First-principles data

FePd3 (space group I4/mmm) | HSE06 hybrid DFT | total magnetic moment per atom: 1.05 μB per atom; vs experimental value: FePd3 (Pm-3m): saturation moment per atom = 1.147 μB (experimental moment per unit cell)
Mn2FeAl3 (space group P4/mmm) | r2SCAN meta-GGA (remark: doubtful: it relaxed to a cell whose proportions differ from the given one's by over 8%) | total magnetic moment per atom: 1.09 μB per atom
CrIn2SbO8 (space group Cmmm) | HSE06 hybrid DFT | total magnetic moment per atom: 0.08 μB per atom
tetragonal Heusler FeRh2Sn | PBEsol+SOC (remark: not the ground state) | total magnetic moment per atom: 0.00 μB per atom; vs experimental value: saturation moment per atom = 0.925 μB
ordered Fe4CoSn0.5Si0.5 (space group I4/mmm) | DFT (PBEsol) | total magnetic moment per atom: 1.59 μB per atom
Co5Pd (space group P-3m1), under 10 GPa pressure | LAK | total magnetic moment per atom: 1.61 μB per atom
Fe3GaSb2 (space group P6/mmm) | HSE06 hybrid DFT | total magnetic moment per atom: 0.00 μB per atom
NiAlF6 (space group C2/m), on the lattice of PtAlF6 | HSE06 hybrid DFT | total magnetic moment per atom: 0.12 μB per atom